First-principles data

Measurements on GdN (Fm-3m) find a saturation moment per atom of 3.3 μB (0 K). GdN in No. 225 was studied in RPBE, where its net magnetization equals 3.5 μB per atom.
Measurements on Ge (Fd-3m) find a zone-centre LO phonon of 9.02 THz, or 301 cm⁻¹ (diamond). diamond-cubic Ge in Fd-3m was studied in r2SCAN+D3, where its highest phonon frequency as q → 0 including the nonanalytic term equals 301 1/cm.
In experiments on BaCu2GeS4 (P3121), the band gap is 2.47 eV (powder). BaCu2GeS4 in P3121 was studied in LDA, where its calculated E_g (direct) equals 1.13 eV.
As measured, Cs3Bi2I6Cl3 (P-3m1) has a band gap of 2.07 eV. Within DD-RSH-CAM with spin-orbit coupling, Cs3Bi2I6Cl3 in No. 164 (on the r2SCAN+rVV10 structure) is found to have a calculated bandgap of 2.7 eV.
Within LDA, V2GeC MAX phase is found to have an E_f of -0.6 eV per atom.
Within PBE0, Cr2(SO4)3 in R-3 is found to have a calculated bandgap of 5.6 eV.
When LaCuOS (P4/nmm) is measured, the band gap is 3.1 eV (ZrCuSiAs type, direct). Within HSE06 with spin-orbit coupling, LaCuOS in No. 129 (on the r2SCAN structure) is found to have a calculated E_g (direct) of 2.89 eV.
BaMn2P2 in I4/mmm was studied in AM05, where its shear modulus of a randomly oriented polycrystal equals 51.9 GPa, its tensile modulus (isotropic) equals 131 GPa, its aggregate Poisson's ratio equals 0.263, its elastic stiffness coefficient c11 equals 156 GPa, its elastic stiffness coefficient c12 equals 69.8 GPa and its elastic stiffness coefficient c13 equals 67.0 GPa.
TiOBr in No. 59 was studied in PBE (remark: it relaxed far from the starting structure), where its net magnetization equals 0.0 μB per atom.
Within optB86b-vdW, Ti2Ga in No. 194 is found to have a net magnetization of 0.0 μB per atom.
Within revTPSS, V5Ge3 in No. 140 is found to have a local spin moment on V of 0.00 Bohr magnetons.
YCo3B2 in No. 191 was studied in r2SCAN+D4, where its E_f equals -0.4 eV per atom.